r2SCAN gives Zr$_{3}$Tc$_{2}$Zn (space group P4/mmm) an energy of formation of -0.42 eV/atom.

r²SCAN, harmonic predicts that YTaGe (space group P4/nmm) has a lowest optical phonon at Γ (negative if imaginary) by r2SCAN of 117 cm⁻¹, a highest phonon at Γ without the LO shift by r2SCAN of 217 cm⁻¹, a lowest phonon among the waves that double the cell (negative if imaginary) by r2SCAN of 45 cm⁻¹, a most imaginary phonon (negative, or 0 if there is none) by r2SCAN of 0 cm⁻¹, a top of the phonon spectrum by r2SCAN of 220 cm⁻¹ and a mean phonon frequency by r2SCAN of 155 cm⁻¹.

HSE06 gives KMgPO4·H2O (space group Pmn21) a theoretical band gap of 7.09 eV.

r²SCAN+rVV10 gives a Sn$_{3}$Te$_{2}$S(10$\bar{1}$2) slab (space group P$\bar{3}$m1) a surface energy of 0.31 J/m2.

r²SCAN+U predicts that NiGaCrO$_{4}$ (space group P4$_{1}$22) has a shear modulus of 90 GPa and a Young's modulus of 236 GPa.

r²SCAN+rVV10 gives the (110) surface of AgZn2InSe4 (space group I-42m) a surface energy of 0.50 J/m2.

HSE06 fit to orders predicts that Mn$_{4}$SiO$_{4}$(TeO$_{3}$)Cl$_{2}$ (space group P2$_{1}$/m) (transition: either) has a Curie-Weiss temperature by the fit to orders in HSE06 of -152 K.

r2SCAN gives Sr$_{2}$NiWO$_{6}$ (space group I4/m) a net moment of 0.00 μB/atom.

r2SCAN gives a Pd$_{5}$P(110) slab (space group C2/m) a work function of 4.92 eV.

HSE06 with spin-orbit coupling gives Hg$_{3}$Bi$_{4}$Sb$_{2}$ (space group P$\bar{3}$m1) a narrowing of HSE06's band gap by spin-orbit coupling of 0.00 eV.

r2SCAN predicts that spinel ZnFe2O4 (space group Fd-3m) has a density of 5.36 g/cm³, an energy above competing phases of 30 meV/atom and a cohesive energy of 4.81 eV/atom. As measured, it has a density of 5.33 g/cm³ (spinel, specific gravity).

r2SCAN predicts that NaCaP (space group P-62m) has a density of 2.30 g/cm³, an energy above competing phases of 27 meV/atom and a cohesive energy of 3.15 eV/atom.

r2SCAN predicts that a NaPF$_{6}$(110) slab (space group Fm$\bar{3}$m) has a surface energy of 0.22 J/m2.

DD-r²SCANH with spin-orbit coupling predicts that Li$_{3}$PaS$_{4}$ (space group P2/c) has a theoretical band gap of 3.07 eV.

GW (G0W0 from HSE06) gives Cd$_{3}$BeTe$_{4}$ (space group P$\bar{4}$3m) a theoretical band gap of 2.53 eV.

r²SCAN+U+rVV10 gives double perovskite Sr₂CuTeO₆ a net moment of 0.00 μB/atom.

r2SCAN predicts that VP2 (space group C2/m) has a density of 4.59 g/cm³, an energy above competing phases of -4 meV/atom, a cohesive energy of 4.47 eV/atom and a states at Fermi level of 0.11 per eV per atom. Experiment gives VP2 (C2/m) a density of 4.557 g/cm³ (X-ray).

r²SCAN0 gives Lu2MgTe4 (space group Fd-3m) a theoretical least direct gap of 2.32 eV, a theoretical band gap with spin-orbit coupling of 1.99 eV, a density of 6.22 g/cm³ and an energy above competing phases of -5 meV/atom.

r2SCAN gives spinel CdAl$_{2}$O$_{4}$ a bulk modulus of 196 GPa.

r²SCAN+rVV10 gives Li2C6H4O8S2·4H2O (space group P-1) a net moment of 0.00 μB/atom.

HSE06 predicts that YBO3 (space group R-3c) has an energy of formation of -3.24 eV/atom.

r²SCAN+U gives TbMnO4 (space group I41/amd) a bulk modulus of 139 GPa.

r2SCAN gives LiCaBO3 (space group Pbca) a bulk modulus of 92 GPa.

HSE06 gives NbVO5 (space group Pnma) a theoretical band gap of 3.27 eV.

r²SCAN+rVV10 predicts that BaCdPF (space group P4/nmm) has an energy of formation of -2.07 eV/atom.

r²SCAN+rVV10 gives a Tl$_{2}$S$_{3}$(130) slab (space group Cc) a surface energy of 0.35 J/m2.

r²SCAN+rVV10 gives the (103) surface of chalcopyrite CdSnAs2 (space group I-42d) a surface energy of 0.72 J/m2.

the RPA on formation and cohesion (on r²SCAN's orbitals) gives In$_{2}$Se$_{2}$S (space group I4$_{1}$md) (remark: from fcc In) a formation energy by the RPA of -0.601 eV per atom.

r2SCAN gives Ta4Fe3 (space group P6/mmm) a magnetisation μ0M in r2SCAN of 0.54 T, a self-consistent anisotropy field in r2SCAN of -10.8 T, a self-consistent bound on the energy product in r2SCAN of 0 kJ/m³ and a self-consistent magnetic hardness κ in r2SCAN of 0.00.

PBEsol against the same mixture relaxed again predicts that SbSe$_{2}$ (space group C2/m) (compare: mixture) has an energy in PBEsol above the mixture of its competing phases of 3 meV per atom.

r2SCAN gives orthoferrite TbFeO$_{3}$ a volume of 11.3 Å³/atom. As measured, TbFeO3 (Pnma) has a volume of 11.39 Å³/atom (diffraction).

r2SCAN gives VPd15Sn4 (space group P4/mmm) a net moment of 0.00 μB/atom.